Simulation summary

Au5Cu3Sn8 (C2/m) by DFT-PBE → lowest zone-centre optic mode frequency (negative when imaginary) 28.62 1/cm
lanthanum yttriate (P3m1) by DFT-PBEsol → E_form -3.53 eV per atom
AgTlGe2O6 (R-3) by DFT-PBEsol → V/N 14.1 Å³/atom
zinc-blende GaP (F-43m) by DFT-PBE → V/N 21.0 Å³/atom [experimental value: volume 20.24 Å³/atom (diffraction)]
Al2Ga3As5 (R3m) by DFT-PBE → E_form -0.40 eV per atom
In3GaP4 (P-43m), -3% (001) biaxial strain by GW (G0W0 from PBEsol) → calculated E_gap 1.41 eV [experimental value: In0.75Ga0.25P (P63mc): band gap 1.6 eV (nanostructure, 10 K, photoluminescence assigned to band-to-band emission)]
In2SbBi (P4mm), +2.4% (110) biaxial strain by PBE+D3(BJ) → unit-cell parameter a 4.897 Å, lattice constant c 4.895 Å, theoretical density 7.935 g cm⁻³, mean nearest-neighbor separation 3.081 Å, shortest In–neighbor distance in the first coordination shell 3.067 Å, longest center-to-vertex distance in the In coordination polyhedron 3.910 Å
Zn2SSe (P3m1) by DFT (LDA) → bulk modulus B 85 GPa